First-principles data

According to r2SCAN, V₃GaC (space group No. 63) (pressurized to 6 GPa) has a refractive index at 589 nm of 3.378 and a refractive index at 193 nm of 1.976.

At the MACE-MPA-0 (machine-learned potential) level, MgSc₄Ir₂ (space group No. 166) shows an E_f of -0.7 eV/atom.

According to r2SCAN, PdAg₄Zn₄ (space group No. 139) has a density of states N(E) averaged over approximately EF ± 0.2 eV of 0.300 states/eV per atom, a Voigt–Reuss–Hill shear modulus of 21.05 GPa, a Hill Young's modulus EH of 59.45 GPa, a single-crystal elastic constant C11 of 142.5 GPa, a single-crystal elastic constant C12 of 86.81 GPa and a single-crystal elastic constant C13 of 110.8 GPa.

According to r2SCAN, C₆H₆S₆ (space group No. 14) (pressurized to 4.5 GPa) (remark: doubtful) has a harmonic average of the effective mass of holes over crystal directions of 3.339 m₀.

According to PBEsol, ScAl₂Ga₆ (space group No. 191) has an E_f of -0.1 eV/atom.

According to rVV10, Nb₂WReS₈ (space group No. 25) (Pmm2 chemical order, 0% hetero-pairs) has a cell volume per atom of 19 Å³/atom.

At the MACE-MPA-0 (machine-learned potential) level, WIr₂Co (space group No. 38) (remark: without LO-TO splitting) shows a highest optical phonon frequency at Γ of 216 cm^-1.

According to r2SCAN, V₉Se₈ (space group No. 1) has a lattice parameter a of 6.700 Å, a b-axis length of 6.758 Å, a c-axis lattice parameter of 6.797 Å, a density ρ of 6.291 g/cm3, an avg. NN distance rNN of 2.477 Å and a distance from selenium to the closest atom in its first coordination shell of 2.417 Å.

At the PBEsol level, Zr₂S₃ (space group No. 12) (uniaxial strain ε = -0.75% along [100]) shows a computed E_gap of 0.0 eV.

According to PBEsol, Y₆FeSb₂ (space group No. 189) has a cell volume per atom of 26 Å³/atom. In experiments on it, the volume is 26.85 Å³/atom (diffraction).

According to MN12-L, MgWN₂ (space group No. 194) has a computed minimum direct band gap of 2.078 eV.

According to DD-RSH-CAM, Al4CO4 (space group Cmc21) (+2.25% shear strain between [010] and [100]) has a computed minimum direct band gap of 6.649 eV and a median optical transition energy E_med of 12.21 eV.

According to r2SCAN+D3(BJ), CuZnScO₃ (space group No. 156) has a computed minimum direct band gap of 0.649 eV.

According to r2SCAN+D3(BJ), C₂₈H₃₂HgO₉ (space group No. 5) has a cell volume per atom of 9 Å³/atom.

According to PBEsol, MoCo₄Al₅ (space group No. 123) (remark: without LO-TO splitting) has a highest optical phonon frequency at Γ of 416 cm^-1.

At the r2SCAN level, W₃Ta₇ (space group No. 12) shows an average W-site bond length (8 nearest neighbors) of 2.819 Å.